MnVSbO6 (Pbcn): calculated and measured properties

Volume. Calculations give 11.03 Å³/atom with r2SCAN+U. Measurements give 11.01 Å³/atom (diffraction).